[optB86b-vdW] BaF4Zn in Cmc2_1: formation energy = -3.25 eV/atom
[vdW-DF2] 1T-HfTe2: formation energy = -0.81 eV/atom
[PET-OMat (a learned potential that was trained on PBE), at its own relaxed structure and not DFT's] LaAu in Pnma: formation energy = -0.85 eV/atom
[B3LYP] KOH in P21/c: formation energy = -1.42 eV/atom; vs measured: KOH (P21/m): formation enthalpy -424.7 kJ/mol (298 K)
[BLYP] B2 NiGa in Pm-3m: formation energy = -0.19 eV/atom; vs measured: formation enthalpy -89.7 kJ/mol (give or take 0.02, by high-temperature direct synthesis calorimetry)
[BEEF-vdW] orthorhombic Ruddlesden–Popper La4Ni3O10 in Cmce: formation energy = -2.38 eV/atom
[DFT (r2SCAN)] double perovskite Cl6Cs2FeNa: formation energy = -1.84 eV/atom
[DFT (PBE)] AlB2-type LuB2 in P6/mmm: formation energy = -0.69 eV/atom
[PBE+D3] alpha-Al3Y: formation energy = -0.45 eV/atom; vs measured: formation enthalpy -185.6 kJ/mol, or -0.4809 eV/atom (Calvet calorimetry)
[HSE06+D3] orthorhombic PSi: formation energy = -0.17 eV/atom; vs measured: formation enthalpy -61.9 kJ/mol (298 K)
[PET-OMATPES (a learned potential that was trained on r2SCAN), at its own relaxed structure and not DFT's] Al4CaO7 in C2/c: formation energy = -3.32 eV/atom; vs measured: formation enthalpy -4004 kJ/mol (298 K)
[DFT (PBE)] rock salt LaSe: formation energy = -1.99 eV/atom; vs measured: formation enthalpy -405 kJ/mol (cubic, 298 K)
[vdW-DF2] GaS9SbTb4 in Aea2: formation energy = -1.68 eV/atom
[DFT (LDA)] α-Cr2O3: formation energy = -2.20 eV/atom; vs measured: formation enthalpy -2.3624 eV/atom (298 K)
[MS2] Na5Al3F14 in P4/mnc: formation energy = -3.24 eV/atom; vs measured: formation enthalpy -7580 kJ/mol (298 K, thermochemical tables)
[PBE+D3] RbCuZrSe3 in Cmcm: formation energy = -1.13 eV/atom
[r2SCAN-L] CsCl-type CsI: formation energy = -1.71 eV/atom; vs measured: formation enthalpy -337 kJ/mol (298 K)
[optB88-vdW] CrSi in P213: formation energy = -0.16 eV/atom; vs measured: formation enthalpy -53.3 kJ/mol, or -0.276 eV/atom (298 K, Knudsen effusion mass spectrometry)
[HSEsol] ilmenite-type MgO3Ti: formation energy = -3.19 eV/atom; vs measured: formation enthalpy -1571.8 kJ/mol (298 K)
[vdW-DF-cx] B2CeCo3 in P6/mmm: formation energy = -0.53 eV/atom
[revTPSS] hP12-B2W: formation energy = -0.38 eV/atom
[vdW-DF3-opt2] NbFeSb in F-43m: formation energy = -0.35 eV/atom
[HSE06+D3] LaNiO2 in P4/mmm: formation energy = -2.54 eV/atom
[BLYP] NaOsO3 in Pnma: formation energy = -1.39 eV/atom